Calculated properties

According to r2SCAN, the (331) surface of Cu6ZnAl in Fm-3m has a specific surface energy of 1.68 J m-2.
At the r2SCAN+U+rVV10 level, tetragonal Mg3NiO4 in I4/mmm shows a bulk elastic modulus of 179 GPa.
According to r2SCAN, rhombohedral Y7ZrW4N16 in R-3m has a bulk elastic modulus of 188 GPa.
According to r2SCAN+rVV10, tetragonal B2AsP in P-4m2 has a D_calc of 4.21 g/cm^3, an energy relative to competing phases of 21 meV/atom and a cohesive energy of 5.09 eV per atom.
At the r2SCAN+U level, tetragonal BaLaFeO4 in I4mm shows a D_calc of 6.50 g/cm^3 and an energy relative to competing phases of 33 meV/atom.
At the r2SCAN level, Ba2PbTiO6 in P4mm shows a D_calc of 7.20 g/cm^3, an energy relative to competing phases of 8 meV/atom and a cohesive energy of 5.52 eV per atom.
At the rev-vdW-DF2 level, orthorhombic KCdInSb2 in Pnma shows a mean atomic volume of 34.2 Å3/atom.
At the r2SCAN level, orthorhombic Ti3InO in Cmcm shows an electrical resistivity of a square nanowire 8 nm wide at 300 K (r2SCAN, with any SOC correction) of 43.1 micro-ohm cm, a Drude relaxation time at 300 K (r2SCAN, with any spin-orbit correction) of 13.3 fs, a phonon contribution to the resistivity at 77 K from Ziman's formula with the r2SCAN functional and any spin-orbit coupling (SOC) correction of 6.26 micro-ohm cm, a plasma frequency (r2SCAN, with any SOC correction) of 2.54 eV, a temperature coefficient of resistivity (TCR) due to electron-phonon scattering at 300 K of 0.393 % per K and a resistivity anisotropy ρ_max/ρ_min (r2SCAN, with any spin-orbit correction) of 2.91.
According to r2SCAN, rhombohedral NiCu4Be7 in R-3m has a calculated band-gap energy of 0.00 eV.
At the r2SCAN level, tetragonal MgNiGe in P4/nmm shows a 300 K resistivity of 8-nm-wide square nanowires calculated with the r²SCAN functional of 25.6 micro-ohm cm.
According to DD-r2SCANH with spin-orbit coupling, tetragonal germanium disulphide in I-42d has an excess of the smallest direct bandgap over the fundamental bandgap at the DD-r2SCANH level of 0.33 eV.
At the r2SCAN+rVV10 level, trigonal HgGa2 in P-3m1 shows a magnetic moment of 0.00 μB per atom.
At the r2SCAN level, rhombohedral Ba3CeRuO6 in R-3c shows a bulk elastic modulus of 107 GPa.
At the PBEsol level, the (20-23) surface of ThPt4Si in P6/mmm shows a specific surface energy of 1.59 J m-2.
According to r2SCAN, chalcopyrite BeSnAs2 in I-42d has a D_calc of 5.17 g/cm^3, an energy relative to competing phases of -73 meV/atom and a cohesive energy of 3.43 eV per atom.
According to r2SCAN, monoclinic SrCu2Sn2Te4 in Cm has a high-frequency relative permittivity of 19.20.
At the r2SCAN level, triclinic Be3SiO5 in P-1 shows a mean atomic volume of 9.1 Å3/atom.
According to Boltzmann equation in r2SCAN, tetragonal LiBe2BO4 in I-42m (temperature: 300) has an isotropic average of the lattice thermal conductivity at 300 K at the r2SCAN level of 87.0 W/mK, a lattice contribution to the thermal conductivity along the least conducting axis at 300 K, calculated by solving the BTE with the r²SCAN functional of 85.20 W/mK, a κL,max/κL,min at 300 K (r2SCAN, BTE) of 1.06, an average relative linewidth ⟨Γ/ω⟩ at 300 K from the r2SCAN phonon Boltzmann equation of 0.31 % and a ratio of coherence conductivity κc to total lattice thermal conductivity κL at 300 K (BTE with the r2SCAN functional) of 0.36 %.
According to HSE06, cubic Ba4ZnGa12Sn4P6 in I-43m has a calculated band-gap energy of 0.89 eV.
According to r2SCAN, orthorhombic strontium hafnium oxide (SrHfO3) in Pnma has a static k value of 29.5. As measured, it has a static permittivity of 26.2 (orthorhombic perovskite, 300 K, parallel-plate capacitance).
At the r2SCAN+U level, orthorhombic scandium orthotantalate (ScTaO4) in Cmmm shows a D_calc of 6.76 g/cm^3.
At the Boltzmann transport at a constant relaxation time (r2SCAN's bands fitted to HSE06's, with spin-orbit coupling) level, O3-NaRhO2 (temperature: 600, bands: hse06, doping: 21) shows a Seebeck coefficient at 600 K and an electron concentration of 10²¹ cm⁻³ in the constant relaxation time approximation of -154 uV/K, a conductivity effective mass m*c at 600 K for an electron concentration of 10²¹ cm⁻³ of 1.06 m_0, a Nv*K* (n-type, n = 10²¹ cm⁻³, T = 600 K) of 5.1, a maximum n-type power factor at 600 K (τ = 10 fs) of 62.5 μW/(cm K²), an n-type PF_max (best axis, 600 K, τ = 10 fs) of 71.0 μW/(cm K²) and an n-type PF_best/PF_worst at 600 K and the optimal doping for the best axis of 1.6.
At the r2SCAN with the gap of HSE06, with independent particles level, MgAgSb in I-4c2 shows a 365 nm k value of the film of 3.56 and an index of refraction of the film at 365 nm of 3.14.
At the r2SCAN level, orthorhombic Mo3O8 in Cmmm shows a magnetic moment of 0.00 μB per atom.
According to r2SCAN, rhombohedral Sc7O6N in R-3 has a magnetic moment of 0.00 μB per atom.
At the r2SCANh level, PdGa2Te4 in I4/m shows a calculated band-gap energy of 1.31 eV.
At the r2SCAN, of the electrons alone, at long wavelengths level, orthorhombic BiAsO3 in Pnn2 shows a birefringence of 0.113 and a refr. index of 2.173.
According to r2SCAN+rVV10, monoclinic ordered CsIn0.5Ga0.5Te2 in C2/c has a magnetic moment of 0.00 μB per atom.
At the AMSET without the carriers' screening of phonons (r2SCAN's bands fitted to HSE06's, with spin-orbit coupling) level, rhombohedral In6MoO12 in R-3 (temperature: 900, bands: hse06, carriers: electrons, doping: 19) shows an electron mobility at 900 K (AMSET) of 0.0 cm²/Vs, a μe (AMSET, 900 K, second-best axis) of 0.0 cm²/Vs, a Fröhlich scattering fraction for electrons in the impurity-free crystal at 900 K of 98 %, an inverse electron lifetime due to polar phonons in the impurity-free crystal at 900 K of 1284.0 per ps, a μe (n = 10¹⁹ cm⁻³, 900 K, AMSET) of 0.0 cm²/Vs and an n-type electrical conductivity from AMSET at a carrier density of 10¹⁹ cm⁻³ and T = 900 K of 0.00 S/cm.
At the anisotropic Eliashberg theory in r2SCAN level, tetragonal HfNb5Mo6 in P4/mmm shows a Tc (anisotropic Eliashberg, r2SCAN) of 5.0 K.
According to Boltzmann equation in PET-MAD, on a structure that the potential relaxed and DFT didn't, KAlSi7As2 in R3m (temperature: 300) has an average lattice thermal conductivity at 300 K from the Boltzmann transport equation with a machine-learned potential of 12.73 W/mK, a BTE-calculated κ_latt in the direction of easiest heat flow at 300 K (ML interatomic potential) of 18.26 W/mK, a κL along the lowest-κ direction at 300 K (MLIP, BTE) of 1.68 W/mK, a κph anisotropy ratio (max/min, 300 K, MLFF + BTE) of 10.87, a directionally averaged lattice thermal conductivity κL of the isotopically pure crystal at 300 K from the phonon BTE with an ML potential of 13.24 W/mK and an average fractional linewidth Γ/ω at T = 300 K from the phonon BTE with an ML potential of 0.54 %.
At the r2SCAN+U level, orthorhombic CuPdO2 in Pmna shows a shear modulus of 41 GPa and a Young's modulus E of 115 GPa.